Computed values

LAK gives LiY₂CuSe₄ (space group R3̄m, no. 166) a calculated excess of the least direct gap over the band gap in LAK of 0.62 eV.
r²SCAN+rVV10 gives Cs₃CuAu₂Sb₂ (space group C2/m, no. 12) a density of 6.52 g/cm³, an energy above competing phases of 41 meV/atom and a cohesive energy of 2.93 eV/atom.
DFT (PBE) predicts that YbNiSb₂ (space group P4/nmm, no. 129) has a density of 8.77 g/cm³, an energy above competing phases of -14 meV/atom, a cohesive energy of 3.56 eV/atom and a states at Fermi level of 0.68 per eV per atom.
DFT (PBE) gives BiTh₃N₃ (space group P6₃mc, no. 186) a net magnetic moment of 0.00 μB/atom.
r²SCAN+rVV10 gives ZrI₂ (zirconium diiodide) (space group R3m, no. 160) a volume of 30.9 Å³/atom. Experiment gives ZrI2 (P21/m) a volume of 31.61 Å³/atom (diffraction).
DFT (r2SCAN) predicts that TiPt₂Zn (space group I4/mmm, no. 139) has a bulk modulus of 214 GPa.
DFT (r2SCAN) predicts that PrNiO3 (space group Pnma) (remark: 4f moments left out) has a largest atomic moment of 1.34 μB, a magnetisation of 0.00 T and a lead of parallel spins over the best other order of -2 meV per magnetic atom.
r²SCAN+U gives Li₂FeGeO₄ (space group Pmn2₁, no. 31) a largest atomic moment of 3.33 μB, a magnetisation of 0.00 T and a lead of parallel spins over the best other order of -4 meV per magnetic atom.
PBE+U predicts that HgVCl₄ (space group Imma, no. 74) has a lead of the best altermagnetic order over the best other of 0.8 meV per magnetic atom, a mean altermagnetic splitting of 0.029 eV and a largest altermagnetic splitting of 0.14 eV.
r²SCAN+U with independent particles and r²SCAN+U's gap, where absorption reaches 1 per μm predicts that ScVCl₂F₄ (space group P1, no. 1) (gap: own, wavelength: 589, thickness: 500) (remark: by direct transitions alone, 0.16 eV above the indirect gap) has a photon energy at which absorption reaches 1 per μm of 1.78 eV.
r²SCAN+rVV10 gives NbO₂Cl (niobium dioxide chloride) (space group P2₁/m, no. 11) a calculated excess of a free layer's least direct gap over its band gap of 0.42 eV, a depth of a free layer's highest filled level below the vacuum's of 8.44 eV, a step in the vacuum level across a free layer of 0.00 eV, a calculated excess of a free layer's band gap over the crystal's of 0.07 eV and a net moment of a free layer of 0 μB per nm².
DFT (r2SCAN) predicts that hexagonal WO3 (space group P6/mmm) has a calculated band gap of 0.97 eV. In the lab, WO3 (hexagonal, P6/mmm) shows a band gap of 2.74 eV (nanostructure, UV-vis diffuse reflectance).
DFT (r2SCAN) predicts that LiGaB₂O₅ (space group P1̄, no. 2) has a calculated band gap of 5.21 eV.
r²SCAN+rVV10 predicts that CoFeO₂(OH)₂ (space group Pm, no. 6) has a formation energy of -1.35 eV/atom.
DFT (PBEsol) predicts that MgV₄C₄ (space group I4/m, no. 87) has a net magnetic moment of 0.00 μB/atom.
DFT (PBE) gives LaCoO3 (space group R-3c) a volume of 11.3 Å³/atom. Experiment gives LaCoO3 (Pm-3m) a volume of 11.15 Å³/atom (diffraction).
DFT (r2SCAN) gives Li4OsO5 (space group P-1) a calculated band gap of 0.31 eV.
DFT (r2SCAN) predicts that ZrAsTe (space group Immm, no. 71) has a bulk modulus of 50 GPa.
DFT (r2SCAN) gives LaRh3Ge2 (space group P6/mmm) a volume of 17.5 Å³/atom.
PBE+U predicts that CsVI₃ (space group P6₃/mmc, no. 194) has a largest atomic moment of 2.69 μB, a magnetisation of 0.00 T and a lead of parallel spins over the best other order of -40 meV per magnetic atom. Experiment gives CsVI3 (P63/mmc) an ordered moment of 1.6 μB (CsNiCl3 type, for V, extrapolated to 0 K).
r²SCAN+rVV10 predicts that In2Nb3S6 (space group R32) has a density of 4.92 g/cm³, an energy above competing phases of 13 meV/atom, a cohesive energy of 5.12 eV/atom and a states at Fermi level of 0.27 per eV per atom.
r²SCAN+rVV10 predicts that Fe2OCl4 (space group C2/m) has a volume of 20.5 Å³/atom.
DFT (r2SCAN) gives V₂Zn₄O (space group P3̄m1, no. 164) an energy above competing phases of 55 meV/atom.
DFT (r2SCAN) predicts that GdTaVO₆ (space group P2₁, no. 4) has a density of 7.25 g/cm³, an energy above competing phases of 84 meV/atom and a cohesive energy of 6.90 eV/atom.